Computed values

Bi1 Mn1 Na1 (P4/nmm); r2SCAN; volume 26 Å³/atom
As1 I1 W1 (Pm), -4.5% equibiaxial strain in (001); r2SCAN+D3(BJ); volume 22 Å³/atom
CuAu-ordered Ga2SbAs, +0.5% equibiaxial strain in (001); PET-OMat-S (machine-learned potential); volume 27 Å³/atom
Cd4 S1 Se1 Te2 (P3m1), +1% strain applied along the [0001] axis; Stillinger-Weber (force field); volume 30 Å³/atom
Eu4Hf3TiO12 (P4/mmm); PBE+U; volume 14 Å³/atom
FeCoAl2 (Fm-3m); EAM (force field); volume 13 Å³/atom
Ge3Si (P-6m2); MACE-MPA-0 (machine-learned potential); volume 23 Å³/atom
GaAlAsSb (R3m); PBE; volume 27 Å³/atom
Pt2Mo-type VNi2 (Immm), -1% equibiaxial strain in (100); PBEsol; volume 11 Å³/atom; vs experimental value: unstrained VNi2 (Immm): volume 11.57 Å³/atom (diffraction)
Au1 In2 Sn2 (C2/c), +3.6% strain applied along the [001] axis; PET-OMat-S (machine-learned potential); volume 26 Å³/atom
Al1 B2 Ga1 N4 (Cm), +1.2% equibiaxial strain in (001); PET-OMAD-S+D3(BJ) (machine-learned potential); volume 8 Å³/atom
TiPtCo2Si4 (Pm), at 10 GPa; PET-OMat-S (machine-learned potential); volume 13 Å³/atom
B2 Ga1 N2 P1 (Cm); rev-vdW-DF2; volume 13 Å³/atom
zinc blende HgSe (F-43m), 1 GPa; Stillinger-Weber (force field); volume 28 Å³/atom; vs experimental value: HgSe (F-43m) at ambient pressure: volume 27.98 Å³/atom (diffraction)
Ge1 O6 Si2 (C2); PBE; volume 14 Å³/atom
Hf1 Mo1 N1 (P3m1); PET-OMAD-S (machine-learned potential); volume 13 Å³/atom
Al2 Ga1 N4 Sc1 (P2/m); PET-MAD-S 1.6 (machine-learned potential); volume 9 Å³/atom
CuPt-ordered InGaAs2 (R3m), +3.6% equibiaxial strain in (0001); PBE; volume 28 Å³/atom
ZrOSe (F-43m); PBE; volume 18 Å³/atom
AgCl (P63/mmc); SevenNet-l3i5 (machine-learned potential); volume 26 Å³/atom; vs experimental value: AgCl (Fm-3m): volume 21.33 Å³/atom (diffraction)
F2 H1 K1 (I4/mcm), -2.4% equibiaxial strain in (110); LDA; volume 12 Å³/atom; vs experimental value: unstrained F2 H1 K1 (I4/mcm): volume 13.68 Å³/atom (diffraction)
Ge1 O8 Sn3 (Pmmm); SevenNet-0 (machine-learned potential); volume 12 Å³/atom
AgNbN2 (R-3m); r2SCAN; volume 13 Å³/atom
A15 Nb3Ge; PBE; volume 17 Å³/atom; vs experimental value: volume 17.25 Å³/atom (diffraction)